Computed values

Ge5SSe2Te2 (space group R3m, No. 160), (11-20) surface plane, slab thickness = 8.0 Å by GGA-PBEsol → E_vac − E_VBM 4.7 eV
In3Ga3S2Se4 (space group Cm, No. 8), 2D form, 2-layer stack by HSE06@PBE (remark: doubtful) → E_vac − E_VBM 5.9 eV
Bi4PO4Cl (space group C2/m), (010) surface, 7.7 Å film by GGA-PBE → E_vac − E_VBM 4.5 eV
germanium monosulfide (space group R3m, No. 160), (11-20) surface plane, slab thickness = 15.0 Å by r²SCAN → E_vac − E_VBM 4.8 eV [measured: GeS (orthorhombic (GeS-type, Pnma)): ionisation energy = 5.7 eV (photoemission)]
W2MoS6 (space group Cm, No. 8), 2D form, 2-layer stack by PBE+D3(BJ) (remark: doubtful) → E_vac − E_VBM 5.2 eV
rock-salt sodium chloride (space group Fm-3m, No. 225), (110) surface plane, slab thickness = 18.1 Å by GGA-PBE → E_vac − E_VBM 6.3 eV [measured: NaCl (Fm-3m): ionisation energy = 8.54 eV (photoelectric threshold)]
4H-germanium, (0001) surface plane, 13.3-Å-thick slab passivated with hydrogen by HSEsol → E_vac − E_VBM 4.8 eV
Si3C2Ge (space group C2221), (110) surface, 13.6 Å film by GGA-PBE → E_vac − E_VBM 4.8 eV
CuGaSTe (space group R3m, No. 160), (11-20) surface plane, slab thickness = 4.0 Å by GGA-PBEsol → E_vac − E_VBM 5.4 eV
Sb4Te5Se, 2D form by PBE+D3 (remark: doubtful) → E_vac − E_VBM 5.0 eV
rutile-type silica, (100) surface plane, slab thickness = 6.3 Å by GGA-PBE → E_vac − E_VBM 9.0 eV [measured: SiO2 (amorphous): ionisation energy = 9.4 eV]
In2SeS (space group P-3m1, No. 164), 2D form, 2-layer stack by r²SCAN+D3(BJ) → E_vac − E_VBM 6.1 eV
In2CO (space group P3m1, No. 156), (11-20) surface plane, slab thickness = 7.4 Å by GGA-PBEsol → E_vac − E_VBM 4.9 eV
orthorhombic bismuth trifluoride, (010) surface plane, slab thickness = 7.2 Å by HSE06@PBE → E_vac − E_VBM 9.4 eV
AlNO4 (space group I-4, No. 82), (100) surface plane, slab thickness = 9.2 Å by PBE+D3 → E_vac − E_VBM 7.3 eV
SrCaH4, (010) film, about 14 Å thick (on the ordered crystal's own axes), with Cl for the outermost H by GGA-PBE → E_vac − E_VBM 5.7 eV
molybdenum ditelluride, 2D form by GGA-PBEsol → E_vac − E_VBM 4.9 eV
bismuth arsenate (space group I4_1/a, No. 88), (001) surface plane, slab thickness = 8.7 Å by BLYP → E_vac − E_VBM 7.1 eV
In3Se2S (space group Cm, No. 8), 2D form, layer number N = 1 by PBE+D3 (remark: doubtful) → E_vac − E_VBM 6.0 eV
rock-salt magnesium oxide, (110) surface plane, slab thickness = 9.0 Å by GGA-PBE → E_vac − E_VBM 4.7 eV [measured: MgO (Fm-3m): ionisation energy = 6.7 eV (MIES)]
YSc2N3 (space group I4/mmm), (110) surface, 4.6 Å film by GGA-PBE → E_vac − E_VBM 2.9 eV
rhombohedral germanium selenide (space group R3m, No. 160), 2D form, 2-layer stack by rev-vdW-DF2 (remark: doubtful) → E_vac − E_VBM 5.7 eV [measured: GeSe (orthorhombic layered, Pnma): ionisation energy = 5.48 eV (XPS)]
alumina (space group R-3, No. 148), (11-20) surface plane, slab thickness = 9.6 Å by GGA-PBEsol → E_vac − E_VBM 7.3 eV
In2NP (space group P3m1, No. 156), (11-20) surface plane, slab thickness = 7.6 Å by GGA-PBEsol → E_vac − E_VBM 5.3 eV